First-principles data

[DFT (r2SCAN)] NiPd4Zn5 (P4/mmm, no. 123): states at the Fermi level = 0.33 per eV per atom
[DFT (r2SCAN)] Lu2Sc3S6 (C2/m, no. 12): interband ε2 (0.5 eV) = 4.4, interband ε2 (0.75 eV) = 19, interband ε2 (1 eV) = 9.2, interband ε2 (1.25 eV) = 4.5, interband ε2 (1.5 eV) = 2.4, interband ε2 (2 eV) = 1.8
[DFT (r2SCAN)] Nb14MoGa (P4/mmm, no. 123): interband ε2 (3 eV) = 18, interband ε2 (5 eV) = 17
[r2SCAN+rVV10] CsPbBiCl6 (P312, no. 149): theoretical band gap = 3.9 eV
[DFT (r2SCAN)] KBaIrH6 (F-43m): energy above hull = 0.0 meV/atom, cohesive energy = 3.32 eV/atom, density = 4.83 g/cm³, formation energy with spin-orbit coupling = -0.649 eV/atom
[r2SCAN+rVV10] CsDyTe4 (P4/nbm, no. 125): electron mass (in the ab plane) = 0.42 m_e, electron mass (along c) = 4.4 m_e
[DFT (r2SCAN)] Nd7VO4Se8 (Pbam) (remark: 4f levels left out): energy above hull = 0.0 meV/atom, density = 6.36 g/cm³, net moment without 4f moments = 2 μB per formula unit
[DFT (r2SCAN)] SrZrRh2 (P4/mmm, no. 123): electrons per atom (filled shells, Zr 4d) = 2.8, band centre from the Fermi level (filled shells, Zr 4d) = -2.90 eV, electrons per atom (filled shells, Rh 4d) = 8.6, band centre from the Fermi level (filled shells, Rh 4d) = -2.41 eV
[DFT (r2SCAN)] YAg4Zn2 (I4/mmm): electrons per atom (filled shells, Y 4d) = 2.3, band centre from the Fermi level (filled shells, Y 4d) = -2.39 eV, electrons per atom (filled shells, Ag 4d) = 9.8, band centre from the Fermi level (filled shells, Ag 4d) = -5.26 eV, electrons per atom (filled shells, Zn 3d) = 10, band centre from the Fermi level (filled shells, Zn 3d) = -7.57 eV
[DFT (r2SCAN)] TaAlGe (Fdd2): elastic constant (C44) = 71.3 GPa, elastic constant (C55) = 96.0 GPa, elastic constant (C66) = 74.2 GPa
[DFT (r2SCAN)] Na3Cr2H9 (P-3m1, no. 164): mean electron effective mass = 1.10 m_e
[DFT (r2SCAN)] Ba5AlRh2O11 (Pnma): electrons per atom (filled shells, O 2p) = 5.1, band centre from the valence band top (filled shells, O 2p) = -2.82 eV
[DFT (r2SCAN)] TeO3 (Pnna): bulk over shear modulus = 1.82, longitudinal sound speed = 5.18 km/s, transverse sound speed = 2.92 km/s, mean sound speed = 3.24 km/s, Debye temperature = 411 K, minimum lattice thermal conductivity = 1.1 W/(m K)
[DFT (r2SCAN)] CsPaF6 (R-3, no. 148): hole mass (in the ab plane) = 4.2 m_e, hole mass (along c) = 8.8 m_e
[DFT (r2SCAN)] brookite (TiO2): field gradient Vzz (Ti) = -1.99 ×10²¹ V/m², field gradient's asymmetry (Ti) = 0.92, quadrupole coupling size (Ti) = 11.9 MHz, highest NQR line (Ti) = 2.32 MHz; vs lab value: TiO2 (I41/amd): quadrupole coupling 4.79 MHz (for Ti, for ⁴⁹Ti, at room temperature, by nuclear magnetic resonance, on a powder); TiO2 (P42/mnm): field gradient asymmetry 0.19 (for Ti, at room temperature, by nuclear magnetic resonance, on a powder)
[hybrid DFT (HSE06)] C15H14Cl2CuN6O2 (P-1, no. 2): theoretical band gap = 3.0 eV
[DFT (r2SCAN)] CaHf2Ni9 (R-3m, no. 166): field gradient Vzz (Ca) = 2.02 ×10²¹ V/m², field gradient's asymmetry (Ca) = 0.00, quadrupole coupling size (Ca) = 2.00 MHz, highest NQR line (Ca) = 0.428 MHz, field gradient Vzz (Hf) = 8.01 ×10²¹ V/m², field gradient's asymmetry (Hf) = 0.00
[r2SCAN+rVV10] C10H13CuN3O7 (P-1): distance to the next valence band of its spin = 0.00 eV, distance to the valence top of the other spin = 0.12 eV
[DFT (r2SCAN)] Li5UO6 (C2/m, no. 12): magnetisation = 0.10 T, spin polarisation at Fermi level = -85 %
[DFT (r2SCAN)] V2W4Al3C3 (C2/c, no. 15): volume = 13 Å³/atom
[DFT (r2SCAN)] Ag2CuAlS4 (I-4, no. 82): volume = 21 Å³/atom
[DFT (r2SCAN)] ScZrAl2 (Pmma, no. 51): mean spins with what they induce (Sc) = 0.25 μB
[DFT (r2SCAN)] Y3Pd4Sn (Pm, no. 6): states at the Fermi level per eV per atom of its element (Y 4d) = 0.73, states at the Fermi level per eV per atom of its element (Pd 4d) = 0.14, states at the Fermi level per eV per atom of its element (Sn 5s) = 0.050, states at the Fermi level per eV per atom of its element (Sn 5p) = 0.51
[r2SCAN+rVV10] Rb3La3HfTe8 (R-3m): electrons per atom (filled shells, Rb 4p) = 6.0, band centre from the valence band top (filled shells, Rb 4p) = -10.96 eV, electrons per atom (filled shells, La 5d) = 1.8, electrons per atom (filled shells, La 4f) = 0.2, band centre from the valence band top (filled shells, La 4f) = -0.83 eV, electrons per atom (filled shells, Hf 5d) = 2.6